Computed values

Measurements on Cd0.25Zn0.75O (alloy, P63mc) find a band gap of 2.46 eV (film, near-band-edge luminescence). At the PBE+D2 level, ordered Cd0.25Zn0.75O in No. 156 (+4.5% uniaxial strain along [0001]) (remark: doubtful: the gap is so narrow that the bands may be crossed or inverted) shows a calculated Eg (direct) of 0.114 eV.